Computed values

When Ag1 Cu1 In2 Se4 (I-42m, no. 121) is calculated with HSE06, the calculated energy band gap is 0.6 eV. As measured, Ag1 Cu1 In2 Se4 (alloy, I-42d) has a band gap of 1.14 eV (film, optical absorption).

We ran HSE06 on Ba1 Gd1 O3 (Imma, no. 74) and found that its calculated energy band gap is 0.0 eV.